{"formula": "lonsdaleite Si", "case": "under uniaxial strain of +0.8% in the [0001] direction", "experiment": "unstrained Si (phase not stated): hole mass = 0.16 m_e (lowest hole mass)", "xc": "r2SCAN", "hole mass (harmonic mean over directions) [m_e]": 0.264, "energy relative to the unstrained cell [meV/atom]": 0.863, "uniaxial stress, positive in tension [GPa]": 1.724}
{"formula": "Cl2 In1 Se2 Y1", "case": "nanosheet, at the lattice parameters of YInTe2Cl2", "xc": "PBE", "remark": "doubtful", "hole mass (harmonic mean over directions) [m_e]": 2.840}
{"formula": "S3 Sb1 Tl3", "sg": "R3m", "case": "[0001], [1-100] shear strain component = +4.5%", "experiment": "unstrained S3 Sb1 Tl3 (R3m): hole mass = 0.196 m_e (light holes, 10 K, from exciton line shapes in wavelength-modulated reflection)", "xc": "PBEsol", "hole mass (harmonic mean over directions) [m_e]": 0.325, "energy relative to the unstrained cell [meV/atom]": 1.435, "shear stress [GPa]": 0.378}
{"formula": "Ge1 N4 Si2", "sg": "Pm", "case": "+2% equibiaxial strain in (001)", "xc": "GFN1-xTB (tight binding)", "hole mass (harmonic mean over directions) [m_e]": 2.033, "energy relative to the unstrained cell [meV/atom]": 8.741, "mean in-plane stress, positive in tension [GPa]": 5.857}